Task: estimate the MS2 result for tetragonal Hf1 Ru3 Ta2 [P4/mmm, tetragonal] (remark: doubtful: it includes the strain energy of another functional's geometry).
Answer: heat of formation -0.46 eV per atom

Task: estimate the r2SCAN+D3(BJ) result for rhombohedral Al1 Ca1 Cu2 [R3̄m, rhombohedral] (remark: doubtful: it includes the strain energy of another functional's geometry).
Answer: heat of formation -0.24 eV per atom

Task: estimate the AM05 result for tetragonal Ge1 Ni2 P1 Y1 [I4mm, tetragonal].
Answer: heat of formation -0.96 eV per atom

Q: What does HSE06 hybrid DFT give for tetragonal Ag1 Au1 Ir2 Sn8 [I4/mmm, tetragonal]?
A: The heat of formation is -0.16 eV per atom.

Task: estimate the r2SCAN meta-GGA result for Ba2Au3Si [Pmm2].
Answer: heat of formation -0.72 eV per atom

Q: What does HSE06 hybrid DFT give for trigonal Ge3 S2 Se4 [P3̄m1, trigonal] (remark: doubtful: it includes the strain energy of another functional's geometry)?
A: The heat of formation is -0.14 eV per atom.

Task: estimate the DFT-LDA result for trigonal Al2 As1 B1 P2 [P3m1, trigonal].
Answer: heat of formation -0.29 eV per atom

Task: estimate the DFT (PBEsol) result for monoclinic Br2 Cl2 O1 Rb1 V1 [C2, monoclinic].
Answer: heat of formation -1.56 eV per atom

Task: estimate the PET-OMAD-S (machine-learned potential) result for ZnAl2Se4 [P-42m].
Answer: heat of formation -0.79 eV per atom

Task: estimate the r2SCAN meta-GGA result for trigonal Ba1 O6 Ta2 [P3̄1m, trigonal].
Answer: heat of formation -3.27 eV per atom

Q: What does r2SCAN+D3(BJ)-ATM give for tetragonal In2 Si1 [I4/mcm, tetragonal]?
A: The heat of formation is 0.27 eV per atom.

Q: What does r2SCAN+D3(BJ) give for monoclinic ordered BiSeI₀.₅Br₀.₅ [Pm, monoclinic]?
A: The heat of formation is -0.66 eV per atom.

Task: estimate the DFT (PBEsol) result for orthorhombic ordered Mg₀.₈Hg₀.₂Se₀.₄Te₀.₆ [Imm2, orthorhombic].
Answer: heat of formation -0.82 eV per atom

Task: estimate the HSE06 hybrid DFT result for rhombohedral ordered PbSnSe₀.₅Te₁.₅ [R3m, rhombohedral].
Answer: heat of formation -0.40 eV per atom

Task: estimate the r2SCAN meta-GGA result for orthorhombic Mo1 Nb2 Ta3 [Cmmm, orthorhombic].
Answer: heat of formation -0.07 eV per atom

Q: What does PET-MAD-S 1.6 (machine-learned potential) give for tetragonal Ag1 Al2 Li1 S4 [I4̄, tetragonal]?
A: The heat of formation is -1.22 eV per atom.

Task: estimate the MS-B86bl result for LiTiPtIn [F-43m].
Answer: heat of formation -0.72 eV per atom

Q: What does vdW-DF2 give for orthorhombic S5 Sn4 Sr1 [Immm, orthorhombic]?
A: The heat of formation is -0.96 eV per atom.

Task: estimate the RPA@r2SCAN result for rhombohedral Li2 O6 Si1 Te1 [R3, rhombohedral].
Answer: heat of formation -2.10 eV per atom

Task: estimate the HSE06 hybrid DFT result for monoclinic Ge1 Pt5 [C2/m, monoclinic].
Answer: heat of formation -0.24 eV per atom

In experiments on CdAl2O4 (Fd-3m), the formation enthalpy is -1917 kJ/mol (298 K, Kubaschewski's thermochemical tables).
Q: What does DFT-LDA give for spinel CdAl2O4 [Fd-3m]?
A: The heat of formation is -2.73 eV per atom.

Q: What does SevenNet-l3i5 (machine-learned potential) give for Mo2Ru [Cmme]?
A: The heat of formation is 0.12 eV per atom.

Q: What does HSE06 hybrid DFT give for BaPt3Cu2 [P6/mmm]?
A: The heat of formation is -0.59 eV per atom.

Task: estimate the DFT (PBEsol) result for hexagonal Mo1 Ru3 [P6₃/mmc, hexagonal].
Answer: heat of formation -0.06 eV per atom

Q: What does DFT (PBEsol) give for trigonal Cd2 Hg1 Sn3 Te6 [P3m1, trigonal]?
A: The heat of formation is -0.12 eV per atom.

In the lab, Pt3Sn (Pm-3m) shows a formation enthalpy of -200 kJ/mol, or -0.52 eV per atom (give or take 0.022, at 298 K, by direct calorimetry).
Task: estimate the HSE06 hybrid DFT result for L12 Pt₃Sn.
Answer: heat of formation -0.55 eV per atom

Q: What does DFT (PBEsol) give for monoclinic Hg3 Mg3 S4 Se2 [Cm, monoclinic]?
A: The heat of formation is -0.75 eV per atom.

Task: estimate the SOGGA result for MgHg2Te3 [I-4m2].
Answer: heat of formation -0.32 eV per atom

Task: estimate the HSE06 hybrid DFT result for tetragonal N1 Pd1 Sc1 Ti2 [I4/mcm, tetragonal] (remark: doubtful: it includes the strain energy of another functional's geometry).
Answer: heat of formation -1.23 eV per atom

Task: estimate the vdW-DF3-opt1 result for cubic Si1 Zn2 [Fm3̄m, cubic].
Answer: heat of formation 0.14 eV per atom

Q: What does SevenNet-l3i5 (machine-learned potential) give for tetragonal ordered Ta₀.₅Nb₀.₅Mo [P4/mmm, tetragonal]?
A: The heat of formation is -0.19 eV per atom.

Q: What does BEEF-vdW give for tetragonal Ba1 Ge2 Rh1 Sn1 [I4mm, tetragonal]?
A: The heat of formation is -0.54 eV per atom.